Calculated properties

According to HSE06@PBE, a 2D slab of ZrHfP$_{2}$ICl (remark: doubtful: the step to a band edge, which was taken from another method's bands, may not hold here) has an ionization potential of 5.93 eV.

According to DFT-PBE, the (001) surface of YNbO4 in P2/c (10.6 Å film) has a theoretical smallest direct gap of 3.532 eV. When bulk YNbO4 (monoclinic fergusonite, C2/c) is measured, the band gap is 4.55 eV (powder, UV-vis diffuse reflectance).

According to MACE-MPA-0 (machine-learned potential), a PdCo$_{6}$(100) slab in C2/m, monoclinic (4.2-Å-thick slab) has a surface energy of 2.23 J/m2.

At the PBE+D3(BJ) level, a thin (001)-oriented layer of SnO$_{2}$ (ca. 8 Å thick, outermost tin exchanged for germanium) shows an ionization potential of 7.37 eV.

At the PBE+D3(BJ) level, a sheet of TaSnTe4 in P2/m (1 layer) shows a work function of 4.97 eV.

At the PW91 level, IrRh2 in P-3m1 (under -1.6% of biaxial strain in the (0001) plane ({111} on the underlying cubic axes)) shows a density of states within about 0.4 eV of the Fermi level of 1.232 states/eV per atom.

According to PBE+D3(BJ), a sheet of Sb2S3 in Pnma (3 layers) has an electron affinity of 4.16 eV.

According to r2SCAN+rVV10, MoTiS$_{4}$ in P-6m2, hexagonal (remark: doubtful) has a density of states within about 0.4 eV of the Fermi level of 0.170 states/eV per atom.

At the SevenNet-0 (machine-learned potential) level, the (010) surface of Pt3NiSi4 in P21/m (3.5 Å film) shows a surface energy of 0.95 J/m2.

According to DFT-PBEsol, VSrN$_{2}$ in P2$_{1}$/c, monoclinic (remark: doubtful: the gap is so narrow that the bands may be crossed or inverted) has a theoretical band gap of 0.12 eV.

According to PBEsol+D3, an In$_{2}$SeS(100) slab in Pmn2$_{1}$, orthorhombic (4.0-Å-thick slab) has an ionization potential of 5.31 eV.

According to DFT-PBEsol, a NiFeB$_{2}$(100) slab in Pmn2$_{1}$, orthorhombic (6.1-Å-thick slab) (remark: doubtful) has a surface energy of 3.39 J/m2.

At the rev-vdW-DF2 level, a sheet of WSeTe in P-3m1 (2 layers) shows a mean distance to the nearest neighbour of 2.617 Å, a height between the outermost atoms of 10.34 Å and a mean spacing of the layers of 6.829 Å.

At the RPBE level, the (001) surface of Au in Fm-3m (6.1 Å film) (remark: doubtful: it includes the strain energy of another functional's geometry) shows a surface energy of 0.57 J/m2. In the lab, Au (fcc, Fm-3m) shows a mean surface energy of 1.4 J/m² (solid surface tension).

According to DFT-PBE, the (10-10) surface of dhcp Al in P63/mmc (12.4 Å film) has a mean distance to the nearest neighbour of 2.821 Å, a distance between the film's outermost nuclei of 11.29 Å and a shortest distance between two atoms of 2.790 Å.

According to DFT-r2SCAN, Hf2Ga in I4/mcm has a formation energy of -0.47 eV/atom.

At the DFT-r2SCAN level, CuPt-ordered GaInAs$_{2}$ shows a formation energy of -0.39 eV/atom.

At the DFT-r2SCAN level, a neutral V$_{Te}$ center in Cu$_{3}$TeS$_{3}$Cl in Cm, monoclinic (biaxially strained by +0.5% in the (11-20) plane, cell of 32 atoms) shows a theoretical widest gap near the Fermi level of 0.574 eV and a theoretical gap between filled and empty levels of 0.000 eV.

At the r2SCAN+rVV10 level, a neutral O interstitial in Mn3PtNi2Sb3 in P3m1 (36-atom cell, from the pure elements) (remark: doubtful: it includes the strain energy of another functional's geometry) shows a formation energy of 0.21 eV.

At the PBEsol+D3 level, a Ca$_{2}$NH(11-20) slab in P-3m1, trigonal (7.0-Å-thick slab) (remark: doubtful: it includes the strain energy of another functional's geometry) shows a surface energy of 1.14 J/m2.

At the DFT-r2SCAN level, the (001) surface of galena (PbS) in Fm-3m (11.9 Å film) shows an electron affinity of 2.88 eV. In experiments on PbS (Fm-3m), the electron affinity is 4.6 eV (300 K).

At the WC level, a neutral As$_{Al}$ center (site 2 of 2) in Al$_{3}$GaSb$_{2}$As$_{2}$ in Amm2, orthorhombic (32-atom supercell, referenced to the pure elements) (remark: doubtful: it includes the strain energy of another functional's geometry) shows a formation energy of 1.71 eV.

According to DFT-r2SCAN, a FeB-type HfSi(100) slab in Pnma, orthorhombic (10.2-Å-thick slab) has a work function of 2.69 eV.

According to TPSS, the (001) surface of rock-salt BaSe in Fm-3m (6.6 Å film) has an electron affinity of 2.01 eV. Experimentally, BaSe (cubic, Fm-3m) has an electron affinity of 0.95 eV (298 K).

According to DFT-PBE, MoWO$_{6}$ in Pm, monoclinic (remark: doubtful) has an electron effective mass of 0.84 m_e.

At the r2SCAN+D3(BJ) level, CdLi$_{3}$Na$_{3}$Br$_{8}$ in C2/m, monoclinic (remark: doubtful: it includes the strain energy of another functional's geometry) shows an energy of mixing from Na6CdBr8 and Li6CdBr8 in the Fm-3m structure of 14.45 meV/atom.

At the PET-OMat-S (machine-learned potential) level, an YLaO$_{3}$(11-20) slab in P3m1, trigonal (5.7-Å-thick slab) shows a surface energy of 1.11 J/m2.

According to DFT-r2SCAN, a Ta$_{Nb}$ center in WC-type NbN (on 1 of 18 sublattice sites) has a density of states within about 0.4 eV of the Fermi level of 0.119 states/eV per atom.

At the DFT-PBE level, ZrYB$_{4}$ in Immm, orthorhombic shows a density of 5.561 g/cm³, a mean distance to the nearest neighbour of 2.114 Å, a lattice constant a of 3.226 Å, a lattice constant b of 5.600 Å, a lattice constant c of 7.386 Å and a mean distance from Y to its 12 nearest neighbours of 2.627 Å.

At the SCAN level, a BAlNP(11-20) slab in R3m, rhombohedral (9.5-Å-thick slab) shows an electron affinity of 3.89 eV.

According to DFT-PBEsol, Ge3SSeTe in Cm has a lattice constant a of 7.051 Å, a lattice constant b of 3.960 Å and a lattice constant c of 9.616 Å.

According to DFT-PBE, a MoFeAs$_{2}$(100) slab in Pmn2$_{1}$, orthorhombic (5.0-Å-thick slab) has a magnetic moment of 0.20 μB/atom.